DFT results

Ba2CuSbO6 (space group #225) | DFT-r2SCAN | calculated electronic band gap: 0.00 eV
CaMnGe (space group #129) | DFT-PBE | density ρ: 4.43 g/cc | E_compound − E_competing phases: 37 meV/atom | E_coh: 3.59 eV/atom | electronic DOS g(EF): 0.17 per eV per atom
NaLiAg2I4 (space group #10) | DFT-HSE06 | calculated electronic band gap: 1.91 eV
LuBiO2Cl2 (space group #99) | DFT-r2SCAN | ΔEf: -2.36 eV/atom
SrCaPb (space group #129) | DFT-r2SCAN | net magnetic moment μ: 0.00 μB/atom
NbSeBr (space group P-1) | DFT-r2SCAN | ΔEf: -1.07 eV/atom
ZrTiGe (space group #129) | DFT-r2SCAN | net magnetic moment μ: 0.30 μB/atom
Na3CeBiO5 (space group C2/m) | DFT-r2SCAN | net magnetic moment μ: 0.00 μB/atom
KNbF6 (space group #132) | DFT-PBE | ΔEf: -3.18 eV/atom
ZrSiSe (space group #129) | DFT-r2SCAN | atomic volume: 18.8 Å^3/atom; vs observed: volume 18.30 Å³/atom (diffraction)
Sr2ScOsO6 (space group #123) | DFT-r2SCAN | atomic volume: 12.9 Å^3/atom
LiTi2Cu4In (space group R-3m) | DFT-r2SCAN | atomic volume: 14.0 Å^3/atom